{"formula": "monoclinic ordered NbW₀.₇₅Mo₀.₂₅", "sg": "Pm", "case": "ε_biax = -4.5% in the (001) plane, all other strains zero", "xc": "r2SCAN", "near-Fermi-level density of states (DOS, window half-width ≈ 0.2 eV) [states/eV per atom]": 0.504, "strain-induced change in total energy [meV atom⁻¹]": 128.5, "mean in-plane stress σ∥ (positive = tensile) [GPa]": -30.11}
{"formula": "monoclinic Ge₈S₃Se₂Te₃", "sg": "C2/m", "case": "external pressure of 1.5 GPa", "xc": "r2SCAN", "length of lattice vector a [angstrom]": 26.31, "cell length b [angstrom]": 3.987, "cell parameter along the c axis [angstrom]": 6.924, "ρ [g/cm^3]": 5.596, "mean nearest-neighbour distance [angstrom]": 2.660, "minimum distance from Te to its nearest neighbors [angstrom]": 2.838}
{"formula": "tetragonal Ru₃PtTiSi₅", "sg": "P4mm", "xc": "PBE", "ρ [g/cm^3]": 8.466, "mean nearest-neighbour distance [angstrom]": 2.566, "length of lattice vector a [angstrom]": 2.936, "cell parameter along the c axis [angstrom]": 15.63, "mean bond length between the Ti site and its 14 nearest neighbours [angstrom]": 2.879}
{"formula": "monoclinic TiGeSiN₄", "sg": "Cm", "xc": "optB88-vdW", "enthalpy of formation [eV/atom]": -0.84}
{"formula": "hexagonal BaTaS₃", "sg": "P6₃/mmc", "xc": "PET-OMat-S (machine-learned potential)", "enthalpy of formation [eV/atom]": -1.51}
{"formula": "trigonal Sn₂GeSeTe₂", "sg": "P3̄m1", "xc": "optB88-vdW", "remark": "without LO-TO splitting", "highest phonon wavenumber at q = 0 (without LO–TO splitting) [cm^-1]": 148}
{"formula": "orthorhombic TiSi₂O₆", "sg": "C222", "case": "-2% (001) biaxial strain", "xc": "rigid-ion Morse (force field)", "strain-induced change in total energy [meV atom⁻¹]": 4.676, "mean in-plane stress σ∥ (positive = tensile) [GPa]": -2.431}
{"formula": "orthorhombic SrPt₃O₆", "sg": "Cmmm", "xc": "PBEsol", "V/N [Å³/atom]": 12.2}
{"formula": "hexagonal LiAlPF", "sg": "P6₃mc", "xc": "PET-MAD-S 1.6 (machine-learned potential)", "remark": "without LO-TO splitting", "highest phonon wavenumber at q = 0 (without LO–TO splitting) [cm^-1]": 722}
{"formula": "rhombohedral In₂Ga₂P₃As", "sg": "R3m", "case": "-3% (0001) biaxial strain", "xc": "PBEsol", "relative change in the (0001) interplanar spacing [%]": 1.673}
{"formula": "orthorhombic InCl", "sg": "Cmcm", "xc": "r2SCAN", "theoretical energy gap [eV]": 1.41}
{"formula": "monoclinic ZrVTi₂Ge₂Si₆", "sg": "C2", "xc": "r2SCAN", "ρ [g/cm^3]": 5.194, "mean nearest-neighbour distance [angstrom]": 2.536, "length of lattice vector a [angstrom]": 8.636, "cell length b [angstrom]": 8.387, "cell parameter along the c axis [angstrom]": 4.870, "β angle of the conventional unit cell [degrees]": 90.08}
{"formula": "In2Ga2Sb3P", "sg": "R3m", "xc": "PBE", "total DOS at the Fermi energy [states/eV per atom]": 0.115}
{"formula": "trigonal ordered Ga₀.₇₅Al₀.₂₅N", "sg": "P3m1", "case": "uniaxial strain ∥ [0001]: -2.25%", "xc": "PBE", "V/N [Å³/atom]": 11.3}
{"formula": "hexagonal Rh₆AgNi", "sg": "P6̄m2", "xc": "revTPSS", "remark": "doubtful: it includes the strain energy of another functional's geometry", "enthalpy of formation [eV/atom]": 0.21}
{"formula": "tetragonal Hf₃TiCN₃", "sg": "P4mm", "case": "-1% (110) biaxial strain", "xc": "rev-vdW-DF2", "near-Fermi-level density of states (DOS, window half-width ≈ 0.2 eV) [states/eV per atom]": 0.307}
{"formula": "WZ GaAs", "xc": "GW (G₀W₀@PBE)", "theoretical energy gap [eV]": 1.28, "observed": "GaAs (zincblende, F-43m): band gap = 1.42 eV (300 K, spectroscopic ellipsometry)"}
{"formula": "HfSn₃Se₆S₂", "case": "isolated sheet", "xc": "PBE", "electron band mass [m_0]": 0.35}
{"formula": "monoclinic RbKH₄N₂", "sg": "Pm", "case": "uniaxial strain ∥ [100]: +1.5%", "xc": "r2SCAN", "electron band mass [m_0]": 0.44}
{"formula": "Mg2HfGeO6", "sg": "R3", "xc": "PBE", "V/N [Å³/atom]": 11.1}
{"formula": "tetragonal Pr₂PdO₄", "sg": "I4/mmm", "xc": "r2SCAN", "near-Fermi-level density of states (DOS, window half-width ≈ 0.2 eV) [states/eV per atom]": 0.249}
{"formula": "orthorhombic CsRbSnFI₅", "sg": "Imm2", "xc": "r2SCAN", "ρ [g/cm^3]": 4.192, "mean nearest-neighbour distance [angstrom]": 2.934, "length of lattice vector a [angstrom]": 8.331, "cell length b [angstrom]": 8.396, "cell parameter along the c axis [angstrom]": 11.22, "first-shell ⟨d⟩ at the F site [angstrom]": 1.983}
{"formula": "tetragonal Ca₂ScVO₆", "sg": "I4/m", "case": "-2% (001) biaxial strain", "xc": "PBE", "V/N [Å³/atom]": 11.4}
{"formula": "Sn2PtS6", "sg": "P-3m1", "xc": "HSE06@PBE", "theoretical energy gap [eV]": 1.35}